compound; space group; case; functional; cell volume per atom [Å^3/atom]; experiment
Ga3AlP4; P3m1; +1% uniaxial strain along [0001]; LDA; 20.2; -
MnFe2Co; Pmmm; -0.75% uniaxial strain along [100]; MACE-MPA-0 (machine-learned potential); 11.6; -
BiSbN2Cl2; Cmmm, No. 65; -; PBE; 20.4; -
BiAgS2; R-3m, No. 166; -; revPBE; 23.5; BiAgS2 (P-3m1): volume = 22.79 Å³/atom (diffraction)